Calculated properties

Hf2ZrS2Te2Se2 (space group C2/m) | HSE06+D3(BJ) (remark: doubtful: it includes the strain energy of another functional's geometry) | ΔH_f -1.45 eV/atom
Ir-In-Cd compound Ir₂InCd (space group #123) | MACE-MPA-0 (machine-learned potential) | ΔH_f 0.10 eV/atom
zirconium molybdenum nitride Zr₅MoN₆ (space group #187) | r²SCAN+SOC | ΔH_f -1.57 eV/atom
HfWSi₂C₄ (space group #156) | DFT (r2SCAN) | ΔH_f 0.01 eV/atom
Nb5Ge (space group Cmmm) | DFT (PBEsol) | ΔH_f -0.19 eV/atom
lanthanum tantalum vanadium oxide La₂TaVO₈ (space group #119) | SCAN (remark: doubtful: it includes the strain energy of another functional's geometry) | ΔH_f -3.41 eV/atom
Ru-Al compound RuAl₇ (space group #2) | PET-OMAD-S (machine-learned potential) | ΔH_f -0.20 eV/atom
Hg₃S₂Te (space group #156) | rSCAN (remark: doubtful: it includes the strain energy of another functional's geometry) | ΔH_f -0.22 eV/atom
cadmium orthosilicate (space group #55) | DFT (LDA) (remark: doubtful: it includes the strain energy of another functional's geometry) | ΔH_f -2.02 eV/atom
magnesium yttrium zirconium nitride MgY₂ZrN₄ (space group #121) | mBEEF | ΔH_f -1.56 eV/atom
cadmium mercury zinc sulfide CdHg₂ZnS₄ (space group #38) | MACE-MPA-0 (machine-learned potential) | ΔH_f -0.41 eV/atom
TaC2 (space group P6/mmm) | hybrid DFT (HSE06) | ΔH_f 1.46 eV/atom
Sc4GeSe2S (space group P2/m) | MACE-MPA-0 (machine-learned potential) | ΔH_f -1.52 eV/atom
FeC₄O₄ (space group #72) | rVV10 | ΔH_f -0.80 eV/atom; vs measured: Fe3(CO)12 (P21/c): formation enthalpy = -1849 kJ/mol (298 K, high-temperature microcalorimetry)
Ru-Co-Ag compound Ru₂Co₃Ag (space group #123) | vdW-DF2 (remark: doubtful: it includes the strain energy of another functional's geometry) | ΔH_f 0.35 eV/atom
BaSrPCl (space group #160) | PBEsol+D3(BJ) | ΔH_f -1.76 eV/atom
Cu3BiS4 (space group I-42m) | hybrid DFT (HSE06) (remark: doubtful: it includes the strain energy of another functional's geometry) | ΔH_f -0.22 eV/atom
GaB₂NP₂ (space group #156) | hybrid DFT (HSE06) (remark: doubtful: it includes the strain energy of another functional's geometry) | ΔH_f -0.50 eV/atom
magnesium beryllium tin phosphide MgBeSn₂P₄ (space group #82) | DFT (PBEsol) | ΔH_f -0.24 eV/atom
Rh-Cd compound Rh₅Cd (space group #123) | optB86b-vdW (remark: doubtful: it includes the strain energy of another functional's geometry) | ΔH_f 0.02 eV/atom
MgHg3S4 (space group I-42m) | revTPSS (remark: doubtful: it includes the strain energy of another functional's geometry) | ΔH_f -0.42 eV/atom
Mo-Cu-Al compound MoCuAl₄ (space group #139) | PET-MAD-S 1.6 (machine-learned potential) | ΔH_f -0.14 eV/atom
H₂AlCl₅ (space group #1) | SG4 (remark: doubtful: it includes the strain energy of another functional's geometry) | ΔH_f -0.96 eV/atom
sodium indium gallium bromide NaIn₂GaBr₄ (space group #10) | DFT (PBEsol) | ΔH_f -0.89 eV/atom
Li-Cu compound LiCu₃ (space group #221) | DFT (r2SCAN) | ΔH_f 0.00 eV/atom
In₃GaTeSe₂S (space group #8) | r²SCAN+D3(BJ) | ΔH_f -0.59 eV/atom
yttrium vanadium copper telluride YVCu₂Te₄ (space group #10) | optPBE-vdW | ΔH_f -0.49 eV/atom
Zr3Cu (space group P4/mmm) | hybrid DFT (HSE06) | ΔH_f -0.06 eV/atom
HfNb₂Si₂C₅ (space group #156) | r²SCAN+D3(BJ)-ATM | ΔH_f -0.12 eV/atom
Cu₂CdSiSeSTe₂ (space group #1) | DFT (LDA) | ΔH_f -0.29 eV/atom
Sc-Cd compound Sc₂Cd (space group #194) | DFT (r2SCAN) | ΔH_f -0.25 eV/atom
LaSeO₃F (space group #2) | SevenNet-0 (machine-learned potential) | ΔH_f -2.44 eV/atom